Task: estimate the GGA-PBEsol result for Hf5NbAu2 [P-4m2].
Answer: average volume per atom 19.2 Å^3/atom

Q: What does r2SCAN50 give for MgInAlO4 [R3m] (uniaxial [0001] strain of +1%)?
A: The computed minimum direct energy gap is 7.865 eV.

Task: estimate the r²SCAN result for Pd2Ni [I4/mmm] (uniaxial [001] strain of +3%) (remark: without LO-TO splitting).
Answer: highest optical phonon frequency at Γ 231 cm^-1

Task: estimate the HSE06 result for Mg3ZnAg2 [P4/mmm].
Answer: bulk modulus B 59 GPa

Task: estimate the GGA-PBEsol result for YRhAuAg [Pmmm].
Answer: bulk modulus B 138 GPa

Q: What does HSE06+D3(BJ) give for NbTiSSe3 [P3m1]?
A: The bulk modulus B is 57 GPa.

When unstrained BaTiO3 (R3m) is measured, the highest zone-centre phonon is 522 cm⁻¹ (single crystal, Raman scattering).
Task: estimate the r²SCAN result for rhombohedral BTO [R3m] (uniaxial [11-20] strain of +2.25%) (remark: without LO-TO splitting).
Answer: highest optical phonon frequency at Γ 550 cm^-1

Task: estimate the PET-OMat-S (machine-learned potential) result for full-Heusler Ba2AuSb.
Answer: average volume per atom 36.2 Å^3/atom

Task: estimate the r²SCAN result for IrGe2 [Pnnm].
Answer: D_calc 10.90 g/cc, average nearest-neighbour interatomic distance 2.493 angstrom, cell length a 5.868 angstrom, lattice constant b 6.037 angstrom, unit cell dimension c 2.903 angstrom and average Ir-site bond length (6 nearest neighbors) 2.500 angstrom

Task: estimate the rVV10 result for CdPbSe2 [P4/mmm].
Answer: formation energy -0.48 eV per atom

Q: What does r²SCAN give for Zn2CdO3 [Cmc21]?
A: The D_calc is 6.152 g/cc, the average nearest-neighbour interatomic distance is 2.005 angstrom, the cell length a is 10.12 angstrom, the lattice constant b is 5.832 angstrom, the unit cell dimension c is 5.327 angstrom and the mean bond length at the Zn site for 4-fold coordination is 1.971 angstrom.

Experimentally, MoSe2 (3-layer polytype, R3m) has an optical gap of 1.4 eV (nanostructure, 2 layers, 4 K, photoluminescence).
Task: estimate the r2SCAN+D3(BJ) result for 3R-molybdenum diselenide.
Answer: computed VBM–CBM gap 0.98 eV

Q: What does vdW-DF-cx give for hexagonal close-packed iridium?
A: The DOS within ~0.2 eV of EF is 1.171 states/eV per atom.

Q: What does GGA-PBEsol give for LuPt3B [P4mm]?
A: The bulk modulus B is 210 GPa.

Task: estimate the r2SCAN+D4 result for Mg2AsN3 [Cmc21].
Answer: electron band mass 0.29 mₑ

Task: estimate the HSE06+D3(BJ) result for MgZnPb2Br8 [C2/m] (uniaxial [010] strain of -3%).
Answer: computed VBM–CBM gap 3.23 eV

Task: estimate the GGA-PBEsol result for MgTaRuIr [F-43m].
Answer: bulk modulus B 234 GPa

Q: What does GGA-PBEsol give for Pb2AlTaO6 [Fm-3m] (pressurized to 6 GPa)?
A: The computed minimum direct energy gap is 2.601 eV.

Measurements on PdSn (Pnma) find a volume of 18.74 Å³/atom (diffraction).
Q: What does r²SCAN give for PdSn [P213]?
A: The average volume per atom is 18.7 Å^3/atom.

Q: What does r2SCAN+D3(BJ)-ATM give for Ag2Li2ZrO4 [C2/m] (remark: doubtful: it includes the strain energy of another functional's geometry)?
A: The formation energy is -1.91 eV per atom.

Task: estimate the GGA-PBEsol result for LaY2Tl3Se6 [C2/m].
Answer: average volume per atom 28.8 Å^3/atom

Q: What does r²SCAN give for Au3In [P63/mmc]?
A: The formation energy is -0.13 eV per atom.

Task: estimate the r²SCAN result for Sc2AsSe [R-3m].
Answer: ρ(300 K) 19.2 μΩ·cm

Q: What does PET-OMAD-S (machine-learned potential) give for V2Al3 [C2/m] (uniaxial [001] strain of +1%) (remark: without LO-TO splitting)?
A: The highest optical phonon frequency at Γ is 357 cm^-1.

Task: estimate the LDA result for BaSn2 [Fd-3m] (remark: doubtful).
Answer: DOS within ~0.2 eV of EF 0.603 states/eV per atom

Q: What does HSE06 give for Ca3Cu2O5 [Immm]?
A: The average volume per atom is 12.2 Å^3/atom.

Task: estimate the HSE06 result for V2MoFe [Fm-3m].
Answer: bulk modulus B 249 GPa

Task: estimate the r²SCAN result for NbRuCu4 [F-43m].
Answer: ρ(300 K) 25.0 μΩ·cm

Q: What does PET-OMat-S (machine-learned potential) give for CaZn3Ge [P4mm]?
A: The formation energy is -0.29 eV per atom.

Q: What does HSE06 give for HfZrMoRh [F-43m]?
A: The average volume per atom is 17.5 Å^3/atom.

Q: What does GGA-PBEsol give for NaGeH3 (germylsodium) [R3m]?
A: The D_calc is 2.180 g/cc, the average nearest-neighbour interatomic distance is 1.794 angstrom, the cell length a is 6.653 angstrom, the unit cell dimension c is 5.879 angstrom and the average Na-site bond length (12 nearest neighbors) is 3.011 angstrom.

Q: What does HSE12 give for Cd3Pt4In [I4/mmm]?
A: The computed VBM–CBM gap is 0.00 eV.